DFT results

Crystal; Symmetry; Functional; Remark; Magnetic moment per atom [μ_B/atom]; experimental value
NbPd2Te3; P21/m; r²SCAN+rVV10; -; 0.00; -
triclinic Hf₈Zr₇TaO₃₂; P1; r²SCAN; the magnetic order is undecided; 0.02; -
cubic Ti₂CrPd; Fm-3m; r²SCAN; -; 0.00; -
Gd3Al5O12; Ia-3d; r²SCAN; the magnetic order is undecided; 0.00; -
rhombohedral cadmium indium telluride; R-3m; r²SCAN+rVV10; -; 0.00; -
InGa3(NO2)4(NO3)16; I-4; HSE06+D3; -; 0.00; -
rhombohedral Hf₂ZrN; R-3m; r²SCAN; -; 0.00; -
tetragonal CrBe₁₆Sn₇Ge₈As₃₂; P-4; r²SCAN; -; 0.00; -
orthorhombic LaIrO₃; Pnma; r²SCAN; -; 0.00; -
Er2Cu3Si; Pmm2; r²SCAN; 4f moments left out; 0.00; -
cubic Ca₄S₃; Pm-3m; vdW-DF3-opt2; -; 0.00; -
monoclinic Ca₇CdNb₁₆O₃₂; Cm; r²SCANh; -; 0.00; -
Na3SbTe3; P213; r²SCAN+rVV10; -; 0.00; -
L10 FeNi; P4/mmm; r²SCAN; -; 1.76; Fe0.5Ni0.5 (alloy, Fm-3m): saturation moment per atom = 1.69 μB (experimental value quoted from Swartzendruber et al.)
tetragonal Pt₂Cd; I4₁/amd; r²SCAN; -; 0.00; -
tetragonal Zn₂SnS₄; I-4; HSE06; -; 0.00; -